First-principles data

formula & symmetry & system & method & remark & volume [Å³/atom] & experiment \\
\hline
rhombohedral palladium(II,IV) fluoride (PdF3) & R-3c, rhombohedral & - & DFT-PBEsol & - & 13.1 & volume = 12.78 Å³/atom (diffraction) \\
chalcopyrite CuBSe2 & - & at 3 GPa & DFT-r2SCAN & - & 16.4 & - \\
cubic NiZn7 & Fm-3m, cubic & (111) in-plane biaxial strain of -3.6% & DFT-PBEsol & - & 12.7 & - \\
rhombohedral ZnIn2SnO6 & R3, rhombohedral & - & MACE-MPA-0 (machine-learned potential) & - & 12.5 & - \\
tetragonal Ca3Ag2Ga & P4/mmm, tetragonal & (100) in-plane biaxial strain of -1% & HISS & - & 25.7 & - \\
monoclinic Sb2TeSe2 & C2/m, monoclinic & - & rev-vdW-DF2 & - & 29.1 & Sb2TeSe2 (R3m): volume = 28.79 Å³/atom (diffraction) \\
tetragonal Y2PdPtGa4Al8 & I4/mmm, tetragonal & - & DFT-r2SCAN & - & 18.1 & - \\
rhombohedral CsNaInBi & R3m, rhombohedral & - & PET-OMat-S (machine-learned potential) & - & 44.0 & - \\
trigonal Ti3Nb3CN5 & P3m1, trigonal & - & MACE-MPA-0 (machine-learned potential) & - & 10.4 & - \\
orthorhombic Co2PtNi4 & Imm2, orthorhombic & - & DFT-PBEsol & - & 11.2 & - \\
orthorhombic CaLaGaSi & Amm2, orthorhombic & - & vdW-DF3-opt1 & - & 25.2 & - \\
Ti2CrCoPt2Al2 & Pmmm & - & PET-OMat-S (machine-learned potential) & - & 14.1 & - \\
RaHg2P2 & P-3m1 & - & DFT-PBEsol & - & 25.9 & - \\
Al2InAs3 & Cmc21 & - & DFT-r2SCAN & - & 24.5 & - \\
rhombohedral InAlO3 & R3c, rhombohedral & (10-10) in-plane biaxial strain of -3% & MACE-MPA-0+D3(BJ) (machine-learned potential) & - & 9.9 & - \\
triclinic C22H24Te4 & P-1, triclinic & - & HSE06+D3(BJ) & doubtful: the cell isn't fully relaxed & 11.1 & - \\
hexagonal Zr6CrSb2 & P-62m, hexagonal & -1% [1-100] uniaxial strain & DFT-PBEsol & - & 20.7 & - \\
monoclinic V9Nb2 & C2/m, monoclinic & at 6 GPa & DFT-PBEsol & - & 13.4 & - \\
Y6FeSb2 & P-62m & - & DFT (LDA) & - & 24.9 & volume = 26.85 Å³/atom (diffraction) \\
orthorhombic Li2TaNbO6 & Imm2, orthorhombic & - & DFT-HSE06 & - & 12.3 & - \\
monoclinic NbMoCo & Cm, monoclinic & at 7.5 GPa & DFT-HSE06 & - & 14.0 & - \\
Sn4SiCGe4 & P1 & - & DFT-r2SCAN & - & 23.9 & - \\
trigonal Nb3Co8Pt & P3m1, trigonal & at 12 GPa & PET-OMat-S (machine-learned potential) & - & 11.9 & - \\
cubic Au3Cu & Pm-3m, cubic & (110) in-plane biaxial strain of +1% & PET-OMat-S (machine-learned potential) & - & 16.6 & unstrained Au3Cu (Pm-3m): volume = 15.76 Å³/atom (diffraction) \\